First-principles data

crystal  symmetry  case  theory  volume [Å³/atom]  experiment
antiperovskite Ba3SnO  Pm-3m  +3% uniaxial strain along [001]  DFT-LDA  31.2  unstrained Ba3SnO (Pm-3m): volume = 32.34 Å³/atom (diffraction)
Zr5Te4  #87  -1.5% equibiaxial strain in (001)  DFT (r2SCAN)  25.0  unstrained Zr5Te4 (I4/m): volume = 24.74 Å³/atom (293 K, diffraction)
ordered In0.4Al0.2Ga0.4P0.8As0.2  #8  -  hybrid DFT (HSE06)  22.8  -
C6Cl8O4  #2  at 3 GPa  HSE06+D3  16.2  -
ordered CuInSeTe0.5S0.5  #1  -  DFT (r2SCAN)  25.0  -
CuMnO2  #2  +1% uniaxial deformation along [100]  SevenNet-0 (machine-learned potential)  12.2  unstrained CuMnO2 (C2/m): volume = 11.38 Å³/atom (diffraction)
NiPdSi2  #99  -  DFT (r2SCAN)  12.8  -
TaV2Si6  #21  -  DFT (r2SCAN)  13.2  -
Ta2Ru5Co  #123  -3% equibiaxial strain in (100)  DFT (PBEsol)  13.6  -
YWN3  #11  -  SCAN+rVV10  15.4  -
MgCd5ZnTe7  R3m  +2% uniaxial strain along [11-20]  PET-OMAD-S (machine-learned potential)  33.4  -
ordered Ta0.5Nb0.5P  #7  -  PET-MAD-S 1.6 (machine-learned potential)  15.9  -
Hg2BeSTe2  #119  -  DFT-LDA  26.2  -
NaAlAsH  #186  -  hybrid DFT (HSE06)  18.7  -
CaHfN2  P4/nmm  -  DFT (PBEsol)  15.4  -
Pt2Si  I4/mmm  -  DFT (PBEsol)  15.3  volume = 15.49 Å³/atom (diffraction)